Sn4Rh5CoZr4 [Pm]; HSE06; calculated band gap: 0.0 eV
CoMnC2 [Pm]; MS-B86bl; calculated band gap: 0.0 eV
Cd4S2SeTe [C2]; PBEsol; calculated band gap: 0.6 eV
KInBr3 [R3]; r²SCAN0; calculated band gap: 3.3 eV
VSc2AsO8 [Amm2]; HSE06; calculated band gap: 4.8 eV
Pd2Cr [P2_1/m], +2.4% biaxial strain in the (001) plane, other dimensions held; PBEsol; calculated band gap: 0.0 eV
Co8WMoTa2 [P-4m2]; PBEsol+SOC; calculated band gap: 0.0 eV
SnRb2Br2I2 [I4/mmm]; HSE06; calculated band gap: 1.6 eV
Cs3FeO4 [I4/mmm]; HSE06; calculated band gap: 1.0 eV
Ir2ZnGe [Fm-3m]; rSCAN; calculated band gap: 0.0 eV
AuIrBa2 [R3m], +2.4% biaxial strain in the (0001) plane, other dimensions held; LDA; calculated band gap: 0.0 eV
SrO2 [I4/mmm], -1% uniaxial strain along [100]; r²SCANh; calculated band gap: 4.3 eV
Na4AgCl5 [Immm], on the lattice of KNa4Cl5; HSE06; calculated band gap: 4.2 eV
V5Si3 [I4/mcm]; LDA (VWN); calculated band gap: 0.0 eV; vs experimental value: band gap 0 eV (metallic, no gap)
SnSi5C2 [Pmm2], +1.8% shear strain between [010] and [100]; LDA; calculated band gap: 0.0 eV
A15 PdV3, +0.5% uniaxial strain along [111]; r2SCAN; calculated band gap: 0.0 eV; vs experimental value: unstrained PdV3 (A15, Pm-3n): band gap 0 eV (a metal, no gap)
In5SbTe9 [P31m]; SCAN+rVV10; calculated band gap: 0.0 eV
In5BiS2Te7 [Cm], on the lattice of BiSb5S2Te7; HISS; calculated band gap: 0.7 eV
Ta4P5 [I4/m]; vdW-DF-cx; calculated band gap: 0.0 eV
MnLaSbO6 [P312], +2% biaxial strain in the (0001) plane, other dimensions held; HSE06; calculated band gap: 3.9 eV
AgSbS2 [R-3m]; PBE0; calculated band gap: 1.2 eV; vs experimental value: AgSbS2 (miargyrite, monoclinic, Cc): band gap 1.72 eV (powder, diffuse reflectance spectroscopy)
SnS [Amm2]; HSE06; calculated band gap: 0.0 eV; vs experimental value: SnS (orthorhombic (GeS-type, Pnma)): band gap 1.16 eV (single crystal, 20 K, x-polarised optical absorption)
NbTa3C5 [Cm]; vdW-DF-cx; calculated band gap: 0.0 eV
Rh [R-3m], at 6 GPa; WC; calculated band gap: 0.0 eV; vs experimental value: Rh (Fm-3m) at ambient pressure: band gap 0 eV (a metal, no gap)
GaPd2Ti2Sb [Pmm2]; HSE06; calculated band gap: 0.7 eV
AgNbGe2 [P4/nmm]; HSE06; calculated band gap: 0.0 eV
Ba4Cu4TeSSe4 [P-1]; HSE06; calculated band gap: 1.8 eV
AuCl3 [P2_1/c]; GW (G0W0 from r²SCAN); calculated band gap: 3.2 eV
Ta2O5 [C2/m], -2.4% uniaxial strain along [100]; HSE06; calculated band gap: 4.6 eV; vs experimental value: unstrained Ta2O5 (Amm2): band gap 4.0 eV (powder, diffuse reflectance)
C8H9NOS [P-1]; HISS; calculated band gap: 5.0 eV
In2HgO4 [Fd-3m]; HSE06; calculated band gap: 1.7 eV
wurtz-kesterite FeAg2SiS4, spins up-down-up-down; PBEsol; calculated band gap: 0.0 eV